Simulation summary

| formula | symmetry | system | functional | remark | volume [Å³/atom] | expt. |
|---|---|---|---|---|---|---|
| TiMo<sub>3</sub> | #225 | - | MACE-MPA-0 (machine-learned potential) | - | 16 | - |
| CdSnS<sub>2</sub> | #123 | - | HSEsol | - | 21 | - |
| ordered Hf<sub>2</sub>In<sub>0.5</sub>Ga<sub>0.5</sub>C | #187 | - | r²SCAN-L | - | 17 | - |
| RbNaMgO<sub>2</sub> | #15 | - | AM05 | - | 16 | - |
| C<sub>2</sub>HgN<sub>2</sub>S<sub>2</sub> | #12 | at 0.5 GPa | HSE06+D3 | - | 20 | C2HgN2S2 (C2/m) at ambient pressure: volume 20.12 Å³/atom (diffraction) |
| RbAu3Si | R3m | +0.5% biaxial strain in the (11-20) plane | DFT (PBEsol) | - | 23 | - |
| YScAl<sub>2</sub>N<sub>4</sub> | #160 | - | DFT (PBEsol) | - | 11 | - |
| ordered In<sub>0.5</sub>Ga<sub>0.5</sub>P<sub>0.25</sub>As<sub>0.75</sub> | #160 | - | r²SCAN+D4 | - | 25 | - |
| antiperovskite Mn3HgN | Pm-3m | - | hybrid DFT (HSE06) | not the ground state | 15 | - |
| BeCd<sub>2</sub>O<sub>3</sub> | #44 | -0.8% biaxial strain in the (001) plane | DFT (r2SCAN) | - | 12 | - |
| MgCd<sub>2</sub>STe<sub>2</sub> | #156 | - | MS-PBEl | - | 31 | - |
| Ca<sub>3</sub>Ga<sub>2</sub>O<sub>6</sub> | #139 | at 3 GPa | r²SCAN+D3(BJ)-ATM | - | 12 | - |